DFT results

## PbNiZr$_2$ (#11)
PBEsol results
DOS near E$_F$ (about ±0.2 eV): 1.064 states/eV per atom
Voigt–Reuss–Hill shear modulus: 38.38 GPa
modulus of elasticity (Hill average): 103.7 GPa
Poisson's ratio ν$_H$ in the Hill approximation: 0.350
longitudinal acoustic velocity (polycrystalline average): 4.248 km s⁻¹
shear sound speed (polycrystalline): 2.038 km s⁻¹

## AgPtW (#129), biaxial ε$_∥$ = -2.4%, (001) plane
r2SCAN results
DOS near E$_F$ (about ±0.2 eV): 0.476 states/eV per atom
elastic strain energy: 23.23 meV per atom
mean biaxial stress (tension positive): -9.173 GPa

## HfSc3Ga4Sb4 (I4mm), on the lattice of HfTi3Ga4Sb4
r2SCAN results
min. optical phonon freq. at Γ (imag. as negative): 63.36 cm⁻¹

## VZn$_2$AcN$_4$ (#121), -2% axial strain in the [001] direction
r2SCAN results
mean atomic volume: 13.1 Å³/atom

## Ta2NbWC3 (R3m)
PBEsol results
remark: without LO-TO splitting
maximum zone-center phonon frequency (no LO-TO splitting): 696 cm⁻¹

## silver aluminate (AgAlO$_2$) (#33)
mBEEF results
mean atomic volume: 13.0 Å³/atom
measured: volume = 12.73 Å³/atom (diffraction)

## Cd4SSeTe2 (P3m1, #156)
PET-MAD-S 1.6 (machine-learned potential) results
elastic stiffness constant C$_{44}$: 12.48 GPa
Poisson's ratio ν$_H$ in the Hill approximation: 0.349
longitudinal acoustic velocity (polycrystalline average): 3.413 km s⁻¹
shear sound speed (polycrystalline): 1.644 km s⁻¹
Debye temperature from elastic wave velocities: 175.2 K

## M-YTaO4 (C2/c), at 4.5 GPa
r2SCAN results
min. optical phonon freq. at Γ (imag. as negative): 119.8 cm⁻¹